Calculated properties

| crystal | symmetry | system | observed | theory | remark | calculated band gap [eV] |
|---|---|---|---|---|---|---|
| willemite-II Si₃N₄ | - | - | Si3N4 (c (cubic), Fd-3m): band gap = 4.8 eV | DFT (r2SCAN) | - | 4.64 |
| MoTiN₂ | P6̄ | - | - | AM05 | - | 0.00 |
| CaSrSbI (110) surface | P4/mmm | 9.9 Å film | - | HSE06+D4 | - | 1.02 |
| YOI | P4/nmm | sheet, 1 layer | - | HSE06@PBE | - | 4.68 |
| zinc-blende CdTe | F-43m | - | band gap = 1.56 eV (0 K) | DFT-PBE | - | 0.59 |
| tetragonal WSi2 | I4/mmm | (110) surface, 20.4 Å film | WSi2 (hexagonal, P6222): band gap = 0.4 eV (film, resistivity vs temperature) | r2SCAN+SOC | - | 0.00 |
| ordered RuGe₀.₅Si₀.₅ (110) surface | P4/mmm | 4.2 Å film | bulk RuGe0.5Si0.5 (alloy, P213): band gap = 0.2 eV (electrical transport) | rVV10 | - | 0.00 |
| lime (CaO) | - | - | band gap = 6.9 eV (direct, from optical data) | hybrid DFT (HSE06) | - | 5.32 |
| ordered Sb₂Se₀.₅Te₂.₅ (010) surface | C2/m | 6.3 Å film | - | hybrid DFT (HSE06) | doubtful: the step to a band edge, which was taken from another method's bands, may not hold here | 0.17 |
| InAlO3 | R3c | - | - | DFT (r2SCAN) | - | 3.10 |
| Y2GaInN4 | R-3m | (11-20) surface, 6.7 Å film | - | HSEsol | - | 1.58 |
| PtPdS₂ (100) surface | P2/m | 9.2 Å film | - | HSEsol | - | 1.11 |
| Mg₃H₂Cl₄ (100) surface | I4/mmm | 7.3 Å film | - | HSE06@PBE | - | 5.68 |
| alpha-quartz SiO₂ (0001) surface | P3₂21 | 9.1 Å film | bulk SiO2 (α-quartz, P3121): band gap = 8.9 eV | HSE06@PBE | - | 5.54 |
| K5NaMnCl8 | Immm | - | - | hybrid DFT (HSE06) | - | 4.97 |
| fluorite CdF₂ (111) surface | - | 9.3 Å film | bulk CdF2 (Fm-3m): band gap = 8.0 eV (approximate) | revTPSS | - | 3.43 |
| Cs₂S₃ | Cmc2₁ | - | - | PBE0@PBE | - | 3.14 |
| 1T-SnSe₂ | P3̄m1 | freestanding sheet, 1 layer | bulk SnSe2 (P-3m1): band gap = 1.23 eV (piezoreflectance and absorption) | HSE06@PBE | - | 1.39 |
| AlSb (110) surface | F4̄3m | 11.0 Å film | bulk AlSb (F-43m): band gap = 1.6 eV (300 K) | DFT-PBE | - | 0.57 |
| wurtzite ZnS | P63mc | (10-10) surface, 6.6 Å film | bulk ZnS (2H, P63mc): band gap = 3.91 eV (2 K, gap at Gamma) | PBE+D3 | - | 2.45 |
| WN | - | (10-10) film, about 8 Å thick | - | HSEsol | - | 0.00 |
| 2H-WTe₂ | - | freestanding sheet, 2 layers | WTe2 (1T' monolayer, Pmn21): band gap = 0.06 eV (monolayer, film, ARPES) | HSE06@PBE | - | 1.41 |
| WSeS | P3̄m1 | freestanding sheet, 1 layer | WSeS (P3m1): optical gap = 1.84 eV (film, 1 layer, photoluminescence band centre) | HSE06@PBE | - | 2.37 |
| Si | - | (001) slab, about 10 Å thick, with Ge for the outermost Si | - | DFT (LDA) | - | 0.00 |
| EuGe2-type SrGe₂ (112̄0) surface | - | 8.2 Å film | - | hybrid DFT (HSE06) | - | 0.00 |
| ZrGeSi4O12 | C222 | - | - | WC | - | 4.65 |
| Y₂MgGe₂ | P4/mbm | - | - | DFT-PBE | - | 0.00 |
| ordered CdS₀.₂Te₀.₈ (112̄0) surface | R3m | 9.2 Å film | - | DFT (r2SCAN) | - | 1.75 |
| CdZnMg₅Se₇ | Imm2 | - | - | DFT (r2SCAN) | - | 0.79 |
| SnHf₂S₆ | P1̄ | - | - | r2SCAN+D3(BJ) | - | 1.04 |
| hexagonal La2O3 | P-3m1 | (0001) surface, 18.6 Å film | bulk La2O3 (P-3m1): band gap = 5.5 eV (optical edge) | vdW-DF2 | - | 3.84 |
| rhombohedral AlLaO₃ (112̄0) surface | - | 5.4 Å film | bulk AlLaO3 (perovskite, R-3c): band gap = 5.6 eV | PBE0 | - | 5.88 |